Mg2Sn5S5Se2 (R3m), -1.6% biaxial strain in the (10-10) plane by PBEsol → average volume per atom 22.4 A^3/atom
Zn6CTeCl6 (P4/mmm, No. 123) by PBEsol → average volume per atom 18.7 A^3/atom
Pb2GeSi (R3m) by r²SCAN → average volume per atom 30.8 A^3/atom
Sr4SeTe3 (Cmmm) by PET-MAD-S 1.6 (machine-learned potential) → average volume per atom 35.7 A^3/atom
C2As2F12N2Te4 (P21/c, No. 14), at 2 GPa by rVV10 → average volume per atom 16.9 A^3/atom
CuAg5As2S8 (C2, No. 5), at 1.5 GPa by PBEsol → average volume per atom 20.7 A^3/atom
Hf2TiNi4Ge4 (Immm, No. 71), +1.6% uniaxial strain along [010] by r2SCAN+rVV10 → average volume per atom 14.4 A^3/atom
TlGaSeTe (P-6m2), -4.5% biaxial strain in the (0001) plane by r2SCAN+D3(BJ) → average volume per atom 29.5 A^3/atom
CsRbK4I6 (C2/m, No. 12) by LDA → average volume per atom 41.6 A^3/atom
HfPd7 (Fm-3m), at 3 GPa by GFN1-xTB (tight binding) → average volume per atom 16.4 A^3/atom
ScNi3Ga2 (P63/mmc), -3% uniaxial strain along [0001] by PET-OMat-S (machine-learned potential) → average volume per atom 13.5 A^3/atom
AgBiSb2Te4 (Pmmm, No. 47) by r²SCAN → average volume per atom 30.5 A^3/atom
FeAlSn (I4mm, No. 107), +1.5% biaxial strain in the (001) plane by LAK (remark: doubtful) → average volume per atom 17.3 A^3/atom
HfZrWSe6 (P312, No. 149) by r2SCAN+rVV10 → average volume per atom 23.5 A^3/atom
Hg2Cd3Se4Te (Imm2) by Stillinger-Weber (force field) → average volume per atom 29.0 A^3/atom
Cs2Cu2ZrTe4 (C222, No. 21) by PET-OMat-S (machine-learned potential) → average volume per atom 34.7 A^3/atom
YScInN3 (Imm2), -1.5% uniaxial strain along [001] by PET-OMat-S (machine-learned potential) → average volume per atom 13.0 A^3/atom
Mo2Ag2CuAl3 (P4mm, No. 99) by HSE06 → average volume per atom 15.2 A^3/atom
Y4BiSb3 (Cmmm, No. 65), at 4 GPa by PET-OMat-S (machine-learned potential) → average volume per atom 28.5 A^3/atom
ordered TaReS3Te0.5Se0.5 (Cm, No. 8) by HSE06 → average volume per atom 23.0 A^3/atom
AlB4Sb5 (Imm2, No. 44) by r²SCAN → average volume per atom 20.2 A^3/atom
Cs2LuScSe4 (R-3m, No. 166) by SevenNet-0 (machine-learned potential) → average volume per atom 31.0 A^3/atom
Hf3CN2 (C2/m), C2/m order with 44% unlike pairs by r²SCAN → average volume per atom 11.8 A^3/atom
LaCuSTe (R-3m, No. 166) by PBEsol → average volume per atom 24.8 A^3/atom [observed: LaCuSTe (P21/c): volume = 23.46 Å³/atom (153 K, diffraction)]
Ti6PtIn (Pm-3, No. 200), at 6 GPa by MACE-MPA-0 (machine-learned potential) → average volume per atom 16.1 A^3/atom
Hf3Zr3FeBi2 (P-62m, No. 189) by SevenNet-l3i5 (machine-learned potential) → average volume per atom 21.9 A^3/atom
δ3-MoN, at 15 GPa by r²SCAN → average volume per atom 9.7 A^3/atom [observed: MoN (P63mc) at ambient pressure: volume = 10.01 Å³/atom (diffraction)]
AuBiTe (C2/c, No. 15) by PET-MAD-S 1.6+D3(BJ) (machine-learned potential) (remark: doubtful: it relaxed to a cell whose proportions differ from the given one's by over 8%) → average volume per atom 27.4 A^3/atom
Pd8Sn2Bi (C2/m, No. 12), -1.6% uniaxial strain along [100] by r²SCAN → average volume per atom 16.9 A^3/atom
VCoGe (Pnma, No. 62), +2% biaxial strain in the (100) plane by PET-OMAD-S (machine-learned potential) → average volume per atom 12.6 A^3/atom
Ba2PbTeO6 (C2/m, No. 12) by HSE06 → average volume per atom 16.2 A^3/atom
Ta2W3Al2 (R-3m, No. 166) by r²SCAN → average volume per atom 16.2 A^3/atom